trigonal Ga2CO (space group P3m1), (11-20) slab, t_film = 8.3 Å / r²SCAN (remark: doubtful) / electronic DOS in a window of about ±0.2 eV centered on the Fermi energy 0.075 states/eV per atom
Al3BN4 (space group Cmc21), Fe substituting for Al (site 2 of 2), 1 in 18 / r2SCAN+rVV10 / total magnetic moment per cell 5 μB / largest single-site spin moment (m_max) 3.466 μB
In2Ga4ScAlO12 (space group P1) / PBE / formation enthalpy -2.03 eV/atom
hexagonal Be3BaO4 (space group P-62c), neutral Be monovacancy (VBe) (3-fold site), supercell size: 64 atoms / PBE / total magnetic moment per cell 2 μB / largest single-site spin moment (m_max) 0.377 μB
orthorhombic TiHfN (space group Cmmm) / PET-OMat-S (machine-learned potential) (remark: without LO-TO splitting) / highest phonon wavenumber at q = 0 (without LO–TO splitting) 574 cm-1
monoclinic SnGe2SeTe2 (space group Cm) / PW91 (remark: doubtful: it includes the strain energy of another functional's geometry) / formation enthalpy -0.21 eV/atom
NaCl-type MgSe / PBE / highest Gamma-point phonon wavenumber of the calculated cell 207.9 cm-1
tetragonal BeLiAs (space group P4/nmm), neutral H interstitial (H_i), relative to the pure elements, supercell of 48 atoms / MACE-MPA-0+D3(BJ) (machine-learned potential) / defect formation energy 1.19 eV
rhombohedral HfSiC2 (space group R3m), neutral Hf monovacancy (VHf), relative to the pure elements, supercell of 28 atoms / PBEsol (remark: doubtful: it includes the strain energy of another functional's geometry) / defect formation energy 7.54 eV
α-quartz GeO2 (space group P3_221) / MACE-MPA-0 (machine-learned potential) / V/N 14.4 Å^3/atom [experiment: volume 13.54 Å³/atom (298 K, diffraction)]
cotunnite-type CaH2, neutral F interstitial (F_i), Ca-rich limit, 24-atom supercell / PBEsol (remark: doubtful: it includes the strain energy of another functional's geometry) / defect formation energy -3.26 eV
monoclinic TiZrSe4 (space group P2/m), 2D sheet, layer count 1 / r2SCAN+D3(BJ) / WF 5.44 eV
rhombohedral AlScO3 (space group R-3), (11-20) slab, t_film = 5.1 Å / PBE / E_vac − E_CBM 3.04 eV
Al4Sb3As (space group P-43m), Si substituting for Sb, 1 in 12 / PET-OMAD-S (machine-learned potential) / substitution energy 0.90 eV
trigonal AlLiS2 (space group P3m1), (11-20) slab, t_film = 5.6 Å / PBEsol / E_vac − E_CBM 3.49 eV
2H-SnS2, 2D sheet, layer count 1 / LDA / cleavage energy E_cl 0.18 J m⁻²
cubic SnBaO3 (space group Pm-3m) / rigid-ion Morse (force field) / modulus of rigidity (Hill average) 92.24 GPa / Hill-averaged Young's modulus 230.7 GPa / single-crystal elastic constant C11 267.3 GPa / single-crystal elastic constant C12 97.53 GPa / single-crystal elastic constant C44 97.49 GPa / VRH Poisson's ratio 0.251 [experiment: shear modulus 99.9 GPa (polycrystal, 95% dense, ultrasonic pulse-echo), Young's modulus 244 GPa (cubic, ceramic), Poisson's ratio 0.221 (polycrystal, 95% dense, ultrasonic pulse-echo)]
tetragonal Ba2Sb (space group I4/mmm), (100) slab, t_film = 7.9 Å / PBE / electronic DOS in a window of about ±0.2 eV centered on the Fermi energy 0.812 states/eV per atom
SiGe (space group Pmma), (100) surface, 4.0 Å film, hydrogen-capped / PET-OMat-S (machine-learned potential) / γ (relative to bulk and molecular H2) 0.151 J m⁻²
orthorhombic SnF2, (001) slab, t_film = 12.4 Å / PBEsol / average nearest-neighbour interatomic distance 2.074 angstrom / film thickness t from the outermost nuclear positions 11.76 angstrom / minimum atomic pair distance r_min 2.069 angstrom
wurtzite ZnO, (10-10) slab, t_film = 8.5 Å / PBE+D3 / E_vac − E_CBM 4.79 eV [experiment: electron affinity 4.6 eV (single crystal, (10-10) face, sputtered and annealed, extrapolated to time zero after annealing, ARUPS)]
trigonal ZnMgO2 (space group P3m1), (11-20) slab, t_film = 9.8 Å / r²SCAN / surface energy γ 1.34 J m⁻²
diamond cubic Si (space group Fd-3m), (111) surface, 15.7 Å film, hydrogen-capped / HSE06@PBE / E_vac − E_CBM 3.56 eV
bct Sn (space group I4/mmm), (100) slab, t_film = 6.0 Å / PBEsol / surface energy γ 0.50 J m⁻² [experiment: Sn (I41/amd): mean surface energy 0.68 J/m² (polycrystal)]